Simulation summary

1. lead sulfide PbS2 in Fd-3m: hybrid DFT (HSE06) theoretical electronic band gap 1.15 eV
2. BaSr3Li4Sb4 in C2/m: DFT (r2SCAN) average of the 3 shortest interatomic distances from the Li site 2.790 Å
3. Mg2AuSn intermetallic in P4/mmm: DFT (r2SCAN) out-of-plane (c-axis) ρλ product 10.75 10⁻¹⁶ Ω m²
4. CuPt-ordered GaAlAs2, under an applied pressure of 2 GPa: vdW-DF3-opt2 theoretical minimum vertical band gap 0.779 eV
5. PtZnSi4N4 in P42/mcm: PET-MAD-S 1.6 (machine-learned potential) cell volume per atom 28.7 Å³ per atom
6. SrMg5Bi4 intermetallic in P-3m1: PET-OMat-S+D3(BJ) (machine-learned potential) formation enthalpy -0.35 eV atom⁻¹
7. zirconium molybdenum nitride ZrMoN in P31m: vdW-DF-C09 mean density of states in a window of roughly ±0.2 eV centred on EF 0.372 states/eV per atom
8. K3Na6As2P in Immm: PET-OMat-S (machine-learned potential) cell volume per atom 25.2 Å³ per atom
9. SiC in I212121, +1% biaxial strain in the (001) plane, other dimensions held: non-SCC DFTB (tight binding) energy relative to the unstrained structure 2.712 meV/atom, mean in-plane stress (negative in compression) 3.554 GPa
10. InGa3Sb3As in Pmm2, +0.75% uniaxial strain along [100]: DFT (r2SCAN) cell volume per atom 28.8 Å³ per atom
11. AgGa2SbSe2 in I-4m2: DFT-PBEsol single-crystal elastic constant C33 76.43 GPa, single-crystal elastic constant C44 26.37 GPa, Poisson's ratio νH in the Hill approximation 0.333, polycrystalline longitudinal sound velocity 3.861 km/s, transverse sound velocity vt of the polycrystalline aggregate 1.933 km/s, elastic Debye temperature θD 218.1 K
12. InVO4 in Cmcm, +0.8% uniaxial strain along [100]: DFT (LDA) theoretical minimum vertical band gap 3.036 eV
13. barium strontium hafnium oxide Ba3SrHf4O12 in Amm2, (001)-plane biaxial strain: +2.4%: hybrid DFT (HSE06) theoretical electronic band gap 5.08 eV
14. TaNb3CN3 in P4mm: DFT-PBEsol cell volume per atom 10.6 Å³ per atom
15. InAl2NP2 in P3m1, under an applied pressure of 16 GPa: DFT-PBEsol softest optical mode frequency at q = 0 (negative if unstable) 34.35 cm^-1, average lattice thermal conductivity at 300 K 17.21 W m⁻¹ K⁻¹, lattice thermal conductivity κ⊥ (normal to c) at 300 K 20.63 W m⁻¹ K⁻¹, c-axis phonon thermal conductivity κph at T = 300 K 10.38 W m⁻¹ K⁻¹, κl,avg (300 K, no isotope scattering) 17.23 W m⁻¹ K⁻¹
16. BaSeBr in Immm: hybrid DFT (HSE06) cell volume per atom 37.1 Å³ per atom
17. RhCd intermetallic in P213, in the unit cell of RhSn: AM05 theoretical electronic band gap 0.00 eV
18. ZrNi2 in Fd-3m: DFT (r2SCAN) cell volume per atom 13.8 Å³ per atom [measured: volume 13.84 Å³/atom (diffraction)]
19. hafnium molybdenum germanide HfMoGe in Pnma, +1.5% strain along [010], no Poisson relaxation: HISS theoretical electronic band gap 0.00 eV
20. CdTiSO6 in P312: B3LYP single-crystal elastic constant C33 159.7 GPa, single-crystal elastic constant C44 30.87 GPa, Poisson's ratio νH in the Hill approximation 0.328, polycrystalline longitudinal sound velocity 6.618 km/s, transverse sound velocity vt of the polycrystalline aggregate 3.352 km/s, elastic Debye temperature θD 501.5 K
21. AlGaSe5 in I-4, at 2 GPa: r2SCAN+D3(BJ)-ATM (remark: without LO-TO splitting) highest optical phonon frequency at Γ 393 cm^-1
22. Y2AlInO6 in Cm, -2% biaxial strain in the (100) plane: hybrid DFT (HSE06) (remark: without LO-TO splitting) highest optical phonon frequency at Γ 775 cm^-1
23. CaPdAl6 in P4/mmm: r2SCAN+rVV10+SOC mean density of states in a window of roughly ±0.2 eV centred on EF 0.278 states/eV per atom
24. W3Ru intermetallic in Pm-3n: DFT-PBEsol bulk elastic modulus 327 GPa